When W3MoS6Se2 in Imm2, orthorhombic (-1% biaxial strain in the (010) plane) is calculated with LDA, the volume is 17.4 Å³/atom.
We ran rigid-ion Morse (force field) on Fe2O3 in R-3c, rhombohedral and found that its volume is 9.5 Å³/atom. As measured, it has a volume of 10.06 Å³/atom (diffraction).
When NiFe in R-3m, rhombohedral (+1.6% biaxial strain in the (0001) plane) is calculated with GGA-PBE, the strain normal to the (0001) plane is -0.861 %.
We ran RPBE on R8 Si in R-3 (+1% biaxial strain in the (0001) plane) (remark: without LO-TO splitting) and found that its highest zone-center phonon frequency is 452 cm-1. In the lab, unstrained Si (diamond, Fd-3m) shows a highest zone-centre phonon of 519.5 cm⁻¹ (Raman).
We ran PBE+D3(BJ) on TiSn2Se6 in R-3, rhombohedral (-1.5% biaxial strain in the (0001) plane, other dimensions held) and found that its density of states within about 0.2 eV of the Fermi level is 0.414 states/eV per atom, its energy relative to the unstrained cell is 4.904 meV/atom and its mean in-plane stress, positive in tension is -2.075 GPa.
We ran r²SCAN on Ge3Hf3N8 in P-6, hexagonal (-1% biaxial strain in the (0001) plane) and found that its mean electron effective mass is 0.33 m_e.
When C40 VSi2 in P6222, hexagonal is calculated with MACE-MPA-0 (machine-learned potential), the volume is 12.6 Å³/atom. Experimentally, it has a volume of 12.82 Å³/atom (diffraction).
We ran PET-OMat-S (machine-learned potential) on InBPAs in P2221, orthorhombic and found that its volume is 19.4 Å³/atom.
When CaMg2Sb2 in P-3m1, trigonal (+2.4% uniaxial strain along [1-100]) is calculated with GGA-PBE, the computed smallest direct gap is 1.203 eV.
We ran GFN1-xTB (tight binding) on WSSe in P-3m1, trigonal and found that its computed band gap is 0.47 eV. Measurements on WSSe (P3m1) find an optical gap of 1.9 eV (film, 1 layer, 0 K, photoluminescence).
When zinc-blende GaN in F-43m (+0.8% uniaxial strain along [001]) is calculated with PET-OMAD-S (machine-learned potential), the volume is 11.4 Å³/atom. When unstrained GaN (P63mc) is measured, the volume is 11.52 Å³/atom (diffraction).
When Ba2HfZrO6 in P4/mmm, tetragonal (-0.5% uniaxial strain along [110]) is calculated with GGA-PBEsol, the volume is 14.4 Å³/atom.
When NaInO2 in R-3m, rhombohedral is calculated with GW (G₀W₀@PBE), the computed band gap is 3.25 eV. In experiments on NaInO2 (R-3m), the band gap is 3.9 eV (powder).
We ran GW (G₀W₀@PBE) on GaS in P-6m2 (+3% biaxial strain in the (0001) plane, other dimensions held) and found that its computed smallest direct gap is 2.036 eV. Measurements on unstrained GaS (phase not stated) find a smallest direct gap of 3.05 eV (single crystal, 77 K).
We ran GW (G₀W₀@PBE) on KI in Pm-3m, cubic and found that its computed smallest direct gap is 5.477 eV. Measurements on KI (rocksalt, Fm-3m) find a band gap of 6.0 eV.
We ran r²SCAN on TlGeI3 in R3m, rhombohedral and found that its computed band gap is 1.10 eV.
We ran PET-OMAD-S (machine-learned potential) on Zr3Si3N8 in R3, rhombohedral and found that its formation energy is -1.24 eV/atom.
We ran GFN1-xTB (tight binding) on ordered Si0.5Ge0.5 in P3m1, trigonal (at 2 GPa) and found that its volume is 22.6 Å³/atom.
We ran PBE0 on zinc-blende AlN (+0.8% uniaxial strain along [111]) and found that its computed band gap is 5.25 eV. In experiments on unstrained AlN (zinc blende, F-43m), the band gap is 5.34 eV (indirect).
We ran rVV10 on PdSeS in P21/c (-1% uniaxial strain along [001]) and found that its lowest optical phonon at the zone centre (negative if imaginary) is 31.15 cm⁻¹.
When BiSbN2Cl2 in Cmmm (at 3 GPa) is calculated with GGA-PBE, the longest distance from N to its first shell of neighbours is 2.275 Å and the change in volume is -3.931 %.
We ran LDA on GeSc2Te4 in I-4m2, tetragonal (at 4 GPa) and found that its volume is 25.6 Å³/atom.
When TaNbO5 in P1 is calculated with GGA-PBEsol, the formation energy is -2.75 eV/atom.
We ran GGA-PBEsol on A15 Nb3Ga in Pm-3n and found that its volume is 16.8 Å³/atom. In the lab, it shows a volume of 17.21 Å³/atom (diffraction).